Q: What does DFT (PBEsol) give for Nb2CN (P-3m1, trigonal)?
A: The lattice constant a is 3.013 Å and the lattice constant c is 5.429 Å.

Q: What does DFT (PBE) give for SrAl4 (I4/mmm, tetragonal)?
A: The lattice constant a is 4.450 Å and the lattice constant c is 11.25 Å.
In the lab, it shows a = 4.462 Å (BaAl4 type).

Q: What does DFT (PBE) give for Al replacing Si (next to 3 Hf, 4 Si and 1 Ti) in ordered Hf0.5Ti0.5Si2 (C2/m, monoclinic) (12.5% Al-doped)?
A: The lattice constant a is 14.05 Å, the b-axis length is 3.649 Å, the lattice constant c is 7.288 Å, the average distance from the impurity site to the 8 nearest atoms is 2.707 Å and the change in average atomic volume is 1.046 %.

Task: estimate the PBE+D3(BJ) result for Se replacing S (site 2 of 3) in LiTi3S6 (P-3m1, trigonal) (1-in-18 replacement).
Answer: lattice constant a 3.369 Å, lattice constant c 17.23 Å, average distance from the impurity site to the 3 nearest atoms 2.542 Å and change in average atomic volume 0.838 %

Task: estimate the DFT (PBEsol) result for a 2D sheet of Sb2STe2.
Answer: lattice constant a 4.114 Å, b-axis length 7.125 Å, average nearest-neighbor distance 2.876 Å, distance between the outermost atomic planes 7.090 Å and mean bond length at the S site for 3-fold coordination 2.685 Å

Task: estimate the DFT (PBEsol) result for Cd2SeTe (R3m).
Answer: lattice constant a 4.453 Å, lattice constant c 21.82 Å, volumetric mass density 5.737 g/cm³, average nearest-neighbor distance 2.681 Å and shortest interatomic distance 2.632 Å

Task: estimate the DFT (PBEsol) result for Ta replacing Nb in NbNiAl2 (I-4m2, tetragonal) (20% Ta-doped).
Answer: lattice constant a 3.773 Å, lattice constant c 8.099 Å, average distance from the impurity site to the 12 nearest atoms 2.720 Å and change in average atomic volume 0.010 %

Q: What does DFT (PBEsol) give for Ga substituting for Sn in rock-salt SnTe (Fm-3m) (1 in 16)?
A: The lattice constant a is 6.262 Å, the average distance from the impurity site to the 6 nearest atoms is 3.104 Å and the change in average atomic volume is -0.722 %.

Q: What does DFT (r2SCAN) give for Zr4NbN5 (C2/m, monoclinic)?
A: The lattice constant a is 10.68 Å, the b-axis length is 3.223 Å, the lattice constant c is 7.883 Å and the conventional unit-cell parameter β is 119.5 deg.

Q: What does DFT (PBE) give for Ti2Co3GeSi3 (Amm2, orthorhombic)?
A: The lattice constant a is 3.722 Å, the b-axis length is 10.66 Å, the lattice constant c is 5.989 Å, the volumetric mass density is 6.003 g/cm³, the average nearest-neighbor distance is 2.392 Å and the mean bond length at the Ti site for 12-fold coordination is 2.743 Å.

Task: estimate the DFT (PBEsol) result for Ti replacing Ta in alpha-tantalum hemicarbide (1-in-18 replacement).
Answer: lattice constant a 3.093 Å, lattice constant c 4.920 Å, average distance from the impurity site to the 3 nearest atoms 2.154 Å and change in average atomic volume -0.307 %

Q: What does PBE+D3(BJ) give for β-gallium selenide (P6_3/mmc, hexagonal)?
A: The lattice constant a is 3.770 Å, the lattice constant c is 15.96 Å, the volumetric mass density is 5.028 g/cm³, the average nearest-neighbor distance is 2.459 Å and the avg. interlayer spacing is 7.979 Å.
In the lab, it shows a = 3.755 Å (β (GaS type), β assignment uncertain) and a density of 5.03 g/cm³ (hexagonal).

Task: estimate the DFT (PBEsol) result for Si replacing Ga in Sc2GaN3 (P-3m1, trigonal) (1-in-4 replacement).
Answer: lattice constant a 3.092 Å, lattice constant c 7.515 Å, average distance from the impurity site to the 6 nearest atoms 2.017 Å and change in average atomic volume -2.117 %

Task: estimate the DFT (LDA) result for O replacing N (next to 3 Al and 3 Sc) in ScInAlN3 (P3m1, trigonal) (1-in-12 replacement).
Answer: lattice constant a 3.083 Å, lattice constant c 7.589 Å, average distance from the impurity site to the 6 nearest atoms 2.200 Å and change in average atomic volume -0.018 %

Task: estimate the DFT (PBE) result for Ge replacing Al in GaAlO3 (R32, rhombohedral) (1-in-8 replacement).
Answer: lattice constant a 4.977 Å, lattice constant c 13.47 Å, average distance from the impurity site to the 6 nearest atoms 2.060 Å and change in average atomic volume 2.202 %

Q: What does DFT (PBE) give for Al replacing Pb (site 3 of 3) in Pb5SnSe6 (P2/m, monoclinic) (1-in-10 replacement)?
A: The lattice constant a is 7.516 Å, the b-axis length is 4.383 Å, the lattice constant c is 10.51 Å, the average distance from the impurity site to the 6 nearest atoms is 2.688 Å and the change in average atomic volume is -2.782 %.

Q: What does rev-vdW-DF2 give for GeBiSbTe4 (R3m)?
A: The lattice constant a is 4.309 Å, the lattice constant c is 41.67 Å, the volumetric mass density is 6.793 g/cm³, the average nearest-neighbor distance is 3.003 Å and the avg. interlayer spacing is 13.89 Å.

Task: estimate the DFT (PBEsol) result for InGa2Al3N6 (P3m1, trigonal).
Answer: lattice constant a 3.199 Å and lattice constant c 15.64 Å

Q: What does DFT (PBEsol) give for ordered Zr0.5Ti0.5Si (Pmn2_1, orthorhombic)?
A: The lattice constant a is 3.700 Å, the b-axis length is 6.696 Å and the lattice constant c is 5.138 Å.

Q: What does DFT (PBEsol) give for ordered In0.5Ga0.5AlO3 (Cm, monoclinic)?
A: The lattice constant a is 12.32 Å, the b-axis length is 3.069 Å, the lattice constant c is 5.894 Å, the volumetric mass density is 5.123 g/cm³, the average nearest-neighbor distance is 1.850 Å and the mean bond length at the In site for 6-fold coordination is 2.146 Å.

Task: estimate the DFT (PBEsol) result for Sn substituting for Ga in 2H-AgGaO2 (P63/mmc) (25% Sn).
Answer: lattice constant a 3.052 Å, lattice constant c 12.64 Å, average distance from the impurity site to the 6 nearest atoms 2.154 Å and change in average atomic volume 6.851 %

Q: What does DFT (r2SCAN) give for Hg replacing In (site 1 of 2) in ordered In0.75Al0.25P0.5As0.5 (Pmm2, orthorhombic) (16.7% Hg-doped)?
A: The lattice constant a is 4.125 Å, the b-axis length is 8.290 Å, the lattice constant c is 5.964 Å, the average distance from the impurity site to the 4 nearest atoms is 2.592 Å and the change in average atomic volume is -0.270 %.

Q: What does DFT (PBEsol) give for MnP-type platinum monogermanide (Pnma, orthorhombic)?
A: The lattice constant a is 5.740 Å, the b-axis length is 3.702 Å, the lattice constant c is 6.090 Å, the volumetric mass density is 13.74 g/cm³, the average nearest-neighbor distance is 2.487 Å and the shortest interatomic distance is 2.487 Å.
When it is measured, a = 5.75, b = 3.72, c = 6.11 Å (powder, X-ray diffraction, on the paper's own axes).

Task: estimate the DFT (r2SCAN) result for Ga replacing Cd (site 4 of 4) in ordered Cd0.5Zn0.5Se0.375Te0.625 (Pm, monoclinic) (12.5% Ga-doped).
Answer: lattice constant a 7.616 Å, b-axis length 4.339 Å, lattice constant c 14.40 Å, average distance from the impurity site to the 4 nearest atoms 2.739 Å and change in average atomic volume -0.243 %